Ba3GeS5 (Pnma) / r²SCAN+rVV10 with independent particles and HSE06's gap, at 589 nm / Δn at 589 nm (for hν < direct E_g) 0.049 / sub-direct-gap refractive index n(589 nm) 2.33
WI6 (R-3) / r²SCAN with spin-orbit coupling / E_inv (r2SCAN, negative for inverted bands) -0.38 eV
CuBe2InTe4 (I-4) / HSE06 hybrid DFT / computed E_gap 1.7 eV
CsAsH2 (Amm2) / r²SCAN+rVV10 / formation energy ΔE_cp relative to the most competing phases -22 meV atom⁻¹
Pt2Mg7C (I4/mmm) / r2SCAN meta-GGA / atomic volume 17 Å^3/atom
w-AlN / HSE06 hybrid DFT / atomic volume 10 Å^3/atom; vs experiment: volume = 10.43 Å³/atom (diffraction)
NbZr2Sb (I-42m) / r2SCAN meta-GGA / total magnetic moment per atom 0.0 μB/atom
Hg2CaO2 (C2/m) / r²SCAN+rVV10 / atomic volume 17 Å^3/atom
Hg4Pd (Im-3m) / r2SCAN meta-GGA / ρ 12.17 g/cm^3 / formation energy ΔE_cp relative to the most competing phases -25 meV atom⁻¹ / atomisation energy per atom 1.32 eV per atom / Fermi-level density of states 0.23 per eV per atom
Ga3CuRu4 (Im-3m) / phonons alone in PBEsol, at 300 K / electron mean free path at 300 K 5.4 nm
Cd3Ca4 (I4/mmm) / DFT (PBEsol) / resistivity ρ at 300 K 15 μΩ cm
AlPtGe (F-43m) / DFT (PBEsol) / ρ 9.44 g/cm^3 / Fermi-level density of states 0.34 per eV per atom
MgZnGe (F-43m) / r2SCAN meta-GGA / total magnetic moment per atom 0.0 μB/atom
AlCoTh (P-62m) / r2SCAN meta-GGA / formation energy from the elements -0.4 eV per atom
CrCs2Cl6 (I4/mmm) / r²SCAN+rVV10 / formation energy from the elements -1.8 eV per atom
SrCdO2 (P63mc) / r2SCAN meta-GGA / ρ 5.68 g/cm^3 / formation energy ΔE_cp relative to the most competing phases 79 meV atom⁻¹ / atomisation energy per atom 4.18 eV per atom